DFT results

formula & symmetry & case & method & remark & result & experiment \\
\hline
SmCrSe3 & Pnma & - & DFT-r2SCAN & 4f moments left out & site magnetic moment (max.) 2.88 μ_B; saturation magnetization 0.00 T; E(lowest non-FM order) − E(FM) -14 meV per magnetic atom & - \\
Pb2SeBr2 & #164 & - & DFT-r2SCAN & - & electronic contribution to the dielectric constant 6.83 & - \\
MgSc2S4 (magnesium scandium sulfide) & #164 & - & DFT-r2SCAN & - & Debye velocity v_D 3.16 km/s; maximum sound velocity over all directions 6.73 km/s; lowest elastic wave velocity along any direction 1.85 km/s; polycrystalline specific acoustic impedance ρv_L 14.8 MRayl; minimum lattice thermal conductivity at 300 K (Cahill model) 0.74 W/m-K & - \\
PrPd5Zn2 & #139 & - & DFT-PBEsol & - & shear modulus G 50 GPa; Young's modulus of elasticity 136 GPa & - \\
CuReN2 & #194 & nonmagnetic calculation & DFT-r2SCAN & - & heat of formation -0.2 eV per atom & - \\
Li2RhIr & #62 & - & r²SCAN+rVV10 & - & density 9.84 g/cm3; E_hull (compound itself excluded from the hull) 36 meV atom⁻¹; cohesive energy 4.33 eV per atom; DOS at the Fermi level 0.60 per eV per atom & - \\
ordered Cd0.5Zn0.5Se2C2N2 & #82 & - & DFT-r2SCAN & - & static dielectric constant 5 & - \\
Rb2Nb4O5F2 & I4/mmm & - & DFT-PBEsol & - & volume per atom 15 Å³/atom & - \\
Zn4Al4Mo3O16 & #186 & - & r²SCAN with independent particles and HSE06's gap, where absorption reaches 1 per μm & - & photon energy at which the absorption coefficient reaches 1 μm⁻¹ 3.14 eV & - \\
Ba2Ag3Ge5 & #115 & - & DFT-r2SCAN & - & density 6.90 g/cm3; E_hull (compound itself excluded from the hull) 51 meV atom⁻¹; cohesive energy 3.54 eV per atom; DOS at the Fermi level 0.33 per eV per atom & - \\
SrRh4Zn6 & P-6m2 & - & DFT-PBEsol & - & density 8.39 g/cm3; DOS at the Fermi level 0.43 per eV per atom & - \\
TlCrS2 & R3m & - & DFT-r2SCAN & - & volume per atom 21 Å³/atom & volume = 19.80 Å³/atom (diffraction) \\